crystal  symmetry  functional  result  lab value
TlBeCrTe3  P21/m  r2SCAN+rVV10  maximum sphere-projected spin moment 3.18 Bohr magnetons  -
URhGa  P-62m  DFT-r2SCAN  maximum sphere-projected spin moment 1.99 Bohr magnetons  -
Zn₃MnO₄  #121  r2SCAN+U  maximum sphere-projected spin moment 4.04 Bohr magnetons  -
Ba2Y2CuPtO8  Pnma  r2SCAN+U  maximum sphere-projected spin moment 0.67 Bohr magnetons; energy difference E_non-AM − E_AM between the most stable non-altermagnetic and altermagnetic orders -0.7 meV per magnetic atom  -
Co₂FeSe₄  #12  DFT-r2SCAN  maximum sphere-projected spin moment 3.15 Bohr magnetons  -
Mg3CrN3  Cmcm  DFT-r2SCAN  maximum sphere-projected spin moment 0.76 Bohr magnetons  -
Y5In  Cmmm  DFT-r2SCAN  maximum sphere-projected spin moment 0.31 Bohr magnetons  -
CaCo₂(P₂O₇)₂  #1  r2SCAN+U  maximum sphere-projected spin moment 3.07 Bohr magnetons  -
NbFe3Ga2  C2/m  DFT-r2SCAN  maximum sphere-projected spin moment 2.52 Bohr magnetons  -
Co₃NiGa₄  #123  DFT-r2SCAN  maximum sphere-projected spin moment 0.89 Bohr magnetons  -
MgFeGa₄O₈  #8  r2SCAN+U  maximum sphere-projected spin moment 3.43 Bohr magnetons  -
Ra₂VS₄  #11  r2SCAN+rVV10  maximum sphere-projected spin moment 0.85 Bohr magnetons  -
BaFeN2  C2/c  DFT-r2SCAN  maximum sphere-projected spin moment 2.00 Bohr magnetons  -
2H-CuFeO2  P63/mmc  r2SCAN+U  maximum sphere-projected spin moment 3.99 Bohr magnetons; energy difference E_non-AM − E_AM between the most stable non-altermagnetic and altermagnetic orders -4.1 meV per magnetic atom  CuFeO2 (R-3m): ordered moment 4.4 μB (for Fe, by neutron diffraction)
RbCeMnS₃  #63  r2SCAN+rVV10  maximum sphere-projected spin moment 4.01 Bohr magnetons; energy difference E_non-AM − E_AM between the most stable non-altermagnetic and altermagnetic orders -18 meV per magnetic atom  -
Co₅Zn₂GeB₂  #127  DFT-r2SCAN  maximum sphere-projected spin moment 0.35 Bohr magnetons; mean spin-splitting energy over the uppermost 1 eV of the occupied bands 0.026 eV; mean spin splitting ⟨ΔE_s⟩ of the empty bands (lowest 1 eV) 0.033 eV; maximum current spin polarization 6 %  -
Ti8AlBi2  C2/m  DFT-r2SCAN  maximum sphere-projected spin moment 0.82 Bohr magnetons  -
V₃CoNi₂  #123  DFT-r2SCAN  maximum sphere-projected spin moment 0.93 Bohr magnetons  -
YFeC  #131  DFT-r2SCAN  maximum sphere-projected spin moment 2.02 Bohr magnetons; energy difference E_non-AM − E_AM between the most stable non-altermagnetic and altermagnetic orders -161 meV per magnetic atom  -
Sr₂LuOsO₆  #14  DFT-r2SCAN  maximum sphere-projected spin moment 1.36 Bohr magnetons; mean spin-splitting energy over the uppermost 1 eV of the occupied bands 0.011 eV; mean spin splitting ⟨ΔE_s⟩ of the empty bands (lowest 1 eV) 0.009 eV; energy difference E_non-AM − E_AM between the most stable non-altermagnetic and altermagnetic orders -1.2 meV per magnetic atom  -
K₃Sc₂TiTe₆  #12  r2SCAN+rVV10  maximum sphere-projected spin moment 0.92 Bohr magnetons  -
Mn₃P₄  #12  DFT-r2SCAN  maximum sphere-projected spin moment 2.43 Bohr magnetons  -
K₃NaOs₂O₈  #164  DFT-r2SCAN  maximum sphere-projected spin moment 0.66 Bohr magnetons  -
K4UTa3O12  Im-3m  r2SCAN+U  maximum sphere-projected spin moment 0.88 Bohr magnetons  -
Rb2Pu2ZrTe6  C2/m  r2SCAN+rVV10  maximum sphere-projected spin moment 4.95 Bohr magnetons  -
EuMnBi₂  #139  r2SCAN+rVV10  maximum sphere-projected spin moment 6.89 Bohr magnetons  ordered moment 6.4 μB (tetragonal layered, single crystal, for Eu, 1.4 K, high-field magnetisation)
Hf₃Fe₄Al  #123  DFT-r2SCAN  maximum sphere-projected spin moment 2.02 Bohr magnetons  -
Rb₂ScPaSe₄  #10  r2SCAN+rVV10  maximum sphere-projected spin moment 1.18 Bohr magnetons  -
V₄Cr₂Ga  #166  DFT-r2SCAN  maximum sphere-projected spin moment 2.26 Bohr magnetons  -
Na₂ScNpTe₄  #10  r2SCAN+rVV10  maximum sphere-projected spin moment 3.80 Bohr magnetons  -
V₅NiRh₄  #47  DFT-r2SCAN  maximum sphere-projected spin moment 1.10 Bohr magnetons  -
MnRu₃Al₄  #139  DFT-r2SCAN  maximum sphere-projected spin moment 3.48 Bohr magnetons  -